DFT results

When Hf5TaC6 (space group C2/m, no. 12) is calculated with r2SCAN, the shear modulus of elasticity is 211 GPa and the Young modulus is 498 GPa.
When Rb7TlCrMo7Sb8O48 (space group Cm, no. 8) is calculated with HSE06, the calculated band-gap energy is 2.5 eV.
We ran r2SCAN+rVV10 on Na2CuSbTe3 (space group P213, no. 198) and found that its volume per atom is 30 Å³ per atom.
When Sn7Nb12O44 (space group P-1, no. 2) is calculated with r2SCAN, the incompressibility is 138 GPa.
We ran a search for hops corrected in HSE06 (with a learned potential, which alone relaxed some or all structures) on ZnNiPt3O8 (space group R-3m) (ion: Cu, by: interstitial, directions: 1) and found that its lowest barrier to long-range interstitial Cu migration with the HSE06 hybrid functional is 0.71 eV.
We ran r2SCAN on TiZn2Al (space group P4/mmm, no. 123) and found that its incompressibility is 116 GPa.
We ran HSE06 on Tl23Cd(P2O7)6 (space group R3, no. 146) and found that its calculated SOC-corrected band gap is 1.65 eV.
We ran r2SCAN+U on LiY7Ni7TiF40 (space group P1, no. 1) and found that its shear modulus of elasticity is 34 GPa and its Young modulus is 90 GPa.
When Cs3VO3(O2) (space group P212121, no. 19) is calculated with r2SCAN, the volume per atom is 23 Å³ per atom.
When Mg7Pt23Au4 (space group Cmmm) is calculated with r2SCAN, the formation energy per atom is -0.5 eV atom⁻¹.
When CsCuNpS3 (space group Cmcm, no. 63) is calculated with r2SCAN (remark: the magnetic order is undecided), the largest site-resolved magnetic moment is 2.98 μ_B and the net magnetization is 0.22 T.
We ran r2SCAN+rVV10 on Rb2Cd2BrCl5 (space group Pmc21) and found that its formation energy per atom is -1.7 eV atom⁻¹.
We ran r2SCAN on Ni8O7 (space group P-3m1, no. 164) and found that its crystallographic density Dx is 6.96 g/cm3, its energy relative to competing phases is 61 meV per atom and its cohesive energy per atom is 4.84 eV atom⁻¹.
We ran r2SCAN on SrCa3Hf4O12 (space group Pm) and found that its volume per atom is 13 Å³ per atom.
When KBaRhMoO6 (space group F-43m) is calculated with r2SCAN, the shear modulus of elasticity is 100 GPa and the Young modulus is 252 GPa.
When the (011) surface of RhGe (space group Pnma) (sites: 1) is calculated with RPA, on RPBE's structures (remark: relaxed again to a b axis 6% longer than its try's), the H adsorption energy (RPA) is -0.25 eV.
We ran r2SCAN+rVV10 on the (110) surface of chalcopyrite ZnSnP2 (space group I-42d, no. 122) and found that its ionisation energy is 5.4 eV. In the lab, ZnSnP2 (I-42d) shows an ionisation energy of 5.2 eV.
We ran r2SCAN on LiCoV4O8 (space group R3m, no. 160) and found that its incompressibility is 179 GPa.
We ran r2SCAN on SrScGaGeO6 (space group P21/c, no. 14) and found that its shear modulus of elasticity is 60 GPa and its Young modulus is 153 GPa.
When Pb2ThO4 (space group R-3m, no. 166) is calculated with r2SCAN, the calculated band-gap energy is 2.6 eV.
When Ni18ZnGa11Al6 (space group P-62m) is calculated with r2SCAN, the net magnetic moment μ is 0.0 μ_B/atom.
We ran r2SCAN on Ti4Pd20AgAu11In4 (space group P2) and found that its shear modulus of elasticity is 62 GPa and its Young modulus is 165 GPa.
When Ru8C8H (space group P-6m2) (no spin) is calculated with r2SCAN, the volume per atom is 9 Å³ per atom.
When α-ZnP2O6 is calculated with HSE06, the formation energy per atom is -2.1 eV atom⁻¹. Experiment gives ZnP2O6 (phase not stated) a formation enthalpy of -497.9 kcal/mol (single crystal, 298.15 K).
We ran r2SCANh on EuAg7Cd4InSn3Te12S4 (space group P1) and found that its formation energy per atom is -0.4 eV atom⁻¹.
When W5CuC4 (space group P-6m2, no. 187) is calculated with r2SCAN, the volume per atom is 11 Å³ per atom.
We ran r2SCAN on the neutral Vac_N defect in Be7C2N2 (space group Pmma, no. 51) (N-rich) and found that its formation energy is 5.3 eV.
When HfNTe (space group P2/c, no. 13) is calculated with HSE06, the calculated band-gap energy is 0.3 eV.
When MgRuAl2 (space group Fm-3m, no. 225) is calculated with r2SCAN, the volume per atom is 15 Å³ per atom.
When K2MgSiS4 (space group Fddd, no. 70) (ion: K, by: vacancy, directions: 1) is calculated with a search for hops corrected in HSE06 (with a learned potential, which alone relaxed some or all structures), the K vacancy migration barrier along the lowest-energy path (HSE06) is 0.22 eV.
We ran r2SCAN+rVV10 on MgSnSe3 (space group Fddd) and found that its formation energy per atom is -0.8 eV atom⁻¹.
When KPd2 (space group Fd-3m, no. 227) (compare: elements) is calculated with BEEF-vdW (remark: relaxed again to a volume 9% larger than its try's), the BEEF-vdW formation energy is -0.085 eV atom⁻¹ and the formation energy uncertainty from the BEEF-vdW ensemble is 0.183 eV atom⁻¹.